Computed values

According to r2SCAN+rVV10, Ba₃₁Se₃₂ [Amm2] has a volume of 37 Å³ per atom.
According to r2SCAN+rVV10, Mg₃P₂ [Ia3̄] has a volume of 22 Å³ per atom. In the lab, it shows a volume of 21.65 Å³/atom (diffraction).